Computed values

- ordered ZnS₀.₂Se₀.₈ [#160], (0001) in-plane biaxial strain of -0.5%: DFT (PBEsol) volume 22 Å³ per atom
- sodium tetrafluoroaurate [#140]: PBE+D3(BJ) volume 14 Å³ per atom; vs lab value: volume = 13.90 Å³/atom (diffraction)
- Li₂AuGe [#216], -0.8% strain applied along the [001] axis: PET-OMAD-S (machine-learned potential) volume 14 Å³ per atom; vs lab value: unstrained Li2AuGe (F-43m): volume = 14.68 Å³/atom (diffraction)
- NbZrGe₂O₈ [#115]: DFT (PBEsol) volume 11 Å³ per atom